1. MgLu2HfO6 (R-3): PBEsol softest optical mode frequency at q = 0 (negative if unstable) 109.3 1/cm, average high-frequency dielectric constant 4.171, static refractive index n(0) averaged over directions 2.042, Δn (ne − no) -0.251
2. Heusler MnFe2Si, uniaxial [001] strain of +1.5%: r2SCAN+SOC net magnetization 0.75 μB/atom [experimental value: unstrained MnFe2Si (Fm-3m): saturation moment per atom = 0.65 μB (magnetization)]
3. SbNS2F6 (C2/m), at 2 GPa: rVV10 (remark: without LO-TO splitting) highest-frequency Γ mode without LO–TO splitting 1480 1/cm
4. orthorhombic perovskite LaGaO3, under +1.2% shear between [100] and [010]: HSE06+BSE index of refraction at 589 nm (excitons included) 2.165
5. Cd2AsI (I-42d), at p = 3 GPa: PBEsol (remark: without LO-TO splitting) highest-frequency Γ mode without LO–TO splitting 265 1/cm
6. Co2GaGe (Fm-3m), +4.5% (001) biaxial strain, out-of-plane dimension fixed: HSEsol computed E_gap 0.00 eV
7. TeSe3O12 (P2): MACE-MPA-0 (machine-learned potential) volume 12.1 Å3/atom
8. Cs2BaCl2Br2 (I4/mmm): LDA volume 40.4 Å3/atom
9. Ag2CdI4 (I-42m), +2.4% biaxial strain parallel to (100): r2SCAN length of lattice vector c 13.02 Å, mass density 5.071 g/cm^3, mean nearest-neighbour distance 2.833 Å, minimum first-shell distance around Ag 2.850 Å, d_max from Ag to its first coordination shell 2.857 Å, perpendicular strain ε⊥ along the (100) normal -3.274 %
10. PbMgSeTe (R3m): r2SCAN volume 27.7 Å3/atom
11. ZrTi2S2Se4 (P3m1), lattice fixed to that of ZrSn2S2Se4: r2SCAN+D3(BJ) computed lowest direct band-gap energy E_dir 0.334 eV
12. ordered GaSb0.5P0.5 (P-4m2): PBEsol volume 24.1 Å3/atom
13. RaCd2Sb2 (P-3m1): HSE06 (remark: without LO-TO splitting) highest-frequency Γ mode without LO–TO splitting 132 1/cm
14. RhIn2 (P4/mmm): r2SCAN (remark: without LO-TO splitting) highest-frequency Γ mode without LO–TO splitting 209 1/cm
15. BeZnTeSe (Cc): HSE06 average nearest-neighbor distance around Te (CN = 4) 2.537 Å, average nearest-neighbor distance around Se (CN = 4) 2.369 Å
16. Lu2In (P63/mmc): HSE06 volume 26.7 Å3/atom